Compound & Symmetry & Case & Theory & Remark & Result & measured \\
\hline
B2 iron monoaluminide & - & +0.8% (001) biaxial strain & revPBE & - & average volume per atom 12 Å^3/atom & unstrained FeAl (Pm-3m): volume 12.32 Å³/atom (diffraction) \\
C15 ZrV$_{2}$ & - & -1.2% (001) biaxial strain & r²SCAN+rVV10 & - & average volume per atom 16 Å^3/atom & unstrained ZrV2 (Fd-3m): volume 17.09 Å³/atom (diffraction) \\
GeS & Fm-3m & on the lattice of GeSe & HSE06 & - & computed E$_{g}$ (direct) 0.627 eV & unstrained GeS (Pnma): smallest direct gap 1.6 eV (single crystal, room-temperature absorption) \\
tungsten trisulphide & P4/ncc & - & PW91 & - & computed electronic band gap 0.9 eV & - \\
CrMoN$_{2}$ & P$\bar{3}$m1 & uniaxial strain ε = +0.75% along [1$\bar{1}$00] & PBEsol & - & a-axis lattice constant 2.780 Å; lattice constant c 5.346 Å; mass density 8.205 g/cm^3; average nearest-neighbor distance 2.054 Å; minimum first-shell coordination distance d$_{min}$ of N 2.022 Å; first-shell N bond distance (max.) 2.152 Å & - \\
La$_{2}$ZnPbO$_{6}$ & P4/mmm & - & MACE-MPA-0+D3(BJ) (machine-learned potential) & without LO-TO splitting & top zone-centre optical mode 797 1/cm & - \\
Mg$_{4}$CuBi$_{2}$Sb$_{3}$ & Pm & - & PET-OMAD-S (machine-learned potential) & - & shear modulus (VRH average) 6.50 GPa; isotropic Young's modulus in the Voigt–Reuss–Hill (VRH) scheme 18.25 GPa & - \\
Cu$_{5}$Co$_{3}$ & P$\bar{6}$m2 & - & PBE & - & net magnetization 0.6 μ_B/atom & - \\
WMo$_{3}$ & C2/m & -1.5% (010) biaxial strain & PET-OMat-S (machine-learned potential) & - & E$_{strain}$ 10.18 meV per atom; mean in-plane normal stress in the tension-positive convention -7.035 GPa & - \\
TaAl & P4/mmm & uniaxial strain ε = -1% along [001] & PET-OMat-S (machine-learned potential) & - & E$_{strain}$ 0.720 meV per atom; uniaxial stress (tension positive) -1.077 GPa & - \\
silicon dioxide & C2/c & -1.5% (001) biaxial strain & HSE06 & - & computed electronic band gap 7.4 eV & unstrained SiO2 (amorphous): band gap 8.9 eV (approximate) \\
wurtzite aluminium antimonide & - & - & PET-MAD-S 1.6 (machine-learned potential) & - & energy relative to zinc blende 8.53 meV per atom & - \\